Within PET-OMAD-S (machine-learned potential), rhombohedral HgZn4Se3Te2 (R3m) is found to have a mean atomic volume of 26 A^3/atom.

monoclinic InGa3Al2N6 (Cm) was studied in PET-OMat-S+D3(BJ) (machine-learned potential), where its mean atomic volume equals 12 A^3/atom.

BaCaTi2O6 (P4/mmm) was studied in BLYP, where its mean atomic volume equals 13 A^3/atom.

Within BLYP+D4, PbSb2O6-type strontium metaantimonate is found to have a mean atomic volume of 15 A^3/atom. Measurements on it find a volume of 14.35 Å³/atom (294 K, diffraction).

Within r²SCAN, titanium(III) nitride is found to have a mean atomic volume of 9 A^3/atom. In the lab, it shows a volume of 9.49 Å³/atom (diffraction).

tetragonal ordered W0.25Mo0.75 (P4/mmm) was studied in PET-OMAD-S (machine-learned potential), where its mean atomic volume equals 15 A^3/atom.

ScGaAl2O6 (R3) was studied in r²SCAN, where its mean atomic volume equals 10 A^3/atom.

monoclinic InAl2GaAs2Sb2 (Pm) was studied in PET-OMAD-S (machine-learned potential), where its mean atomic volume equals 27 A^3/atom.

triclinic ordered ZrBr3.5Cl0.5 (P1) was studied in PET-MAD-S 1.6+D3(BJ) (machine-learned potential), where its mean atomic volume equals 32 A^3/atom.

monoclinic Al4C2SO (Pm) was studied in GGA-PBEsol, where its mean atomic volume equals 14 A^3/atom.

monoclinic Bi3Sb3SeS2Te6 (Cm) was studied in PBE+D3(BJ), where its mean atomic volume equals 30 A^3/atom.

Within GGA-PBEsol, ScIn2GaN4 (R-3m) is found to have a mean atomic volume of 11 A^3/atom.

palladium was studied in SCAN, where its mean atomic volume equals 15 A^3/atom. In experiments on it, the volume is 14.71 Å³/atom (diffraction).

Within SevenNet-0+D3(BJ) (machine-learned potential), monoclinic InBiTaSbO8 (Cm) is found to have a mean atomic volume of 14 A^3/atom.

Within GGA-PBEsol, RuCoGa2 (P4/mmm) is found to have a mean atomic volume of 13 A^3/atom.

tetragonal ordered Sn0.5Ge0.5O2 (I41md) was studied in rigid-ion Morse (force field), where its mean atomic volume equals 11 A^3/atom.

Within GGA-PBE, rhombohedral ZnSnS3 (R3c) is found to have a mean atomic volume of 21 A^3/atom.

Within r²SCAN, alpha-MoB2 (P6/mmm) is found to have a mean atomic volume of 9 A^3/atom. In the lab, MoB2 (P6/mmm) shows a volume of 8.36 Å³/atom (diffraction).

wurtzite SiGe (P63mc) was studied in GGA-PBEsol, where its mean atomic volume equals 21 A^3/atom.

Within PET-MAD-S 1.6 (machine-learned potential), delta-tungsten monocarbide is found to have a mean atomic volume of 11 A^3/atom. Experimentally, WC (P-6m2) has a volume of 10.38 Å³/atom (diffraction).

Within PBE+D3(BJ), triclinic GaB5N5As (P1) (remark: doubtful: it relaxed to a cell whose proportions differ from the given one's by over 8%) is found to have a mean atomic volume of 12 A^3/atom.

tetragonal Na2ClF (P4/mmm) was studied in GGA-PBE, where its mean atomic volume equals 19 A^3/atom.

Within GGA-PBEsol, hexagonal Ni6Cu2AgIn3 (P-6m2) is found to have a mean atomic volume of 15 A^3/atom.

Within SevenNet-0 (machine-learned potential), cubic BaTiO3 (Pm-3m) is found to have a mean atomic volume of 13 A^3/atom. Measurements on it find a volume of 13.61 Å³/atom (diffraction).